Calculated properties

When SrSbAsO6 (P312, no. 149) is calculated with r2SCAN meta-GGA, the average electron effective mass is 0.43 m_0.
When Bi2O2Se (Immm, no. 71) is calculated with DFT-LDA, the average electron effective mass is 0.29 m_0. Experimentally, Bi2O2Se (I4/mmm) has an electron mass of 0.13 m_e (in the basal plane, Shubnikov-de Haas oscillations).
When CuKS (Cmcm, no. 63) is calculated with HSE06 hybrid DFT, the average electron effective mass is 0.24 m_0.
When Cs2H2SSe (Pm, no. 6) is calculated with WC, the average electron effective mass is 0.37 m_0.
We ran vdW-DF2 on HfLi2Cs2Se4 (C222, no. 21) and found that its average electron effective mass is 1.16 m_0.
We ran TASK on KRhS2 (R-3m) and found that its average electron effective mass is 0.53 m_0.
We ran DFT-LDA on LuLiSiCO6 (R3, no. 146) and found that its average electron effective mass is 1.14 m_0.
When Ga3AlIn2As4P2 (Cm, no. 8) is calculated with r2SCAN meta-GGA, the average electron effective mass is 0.07 m_0.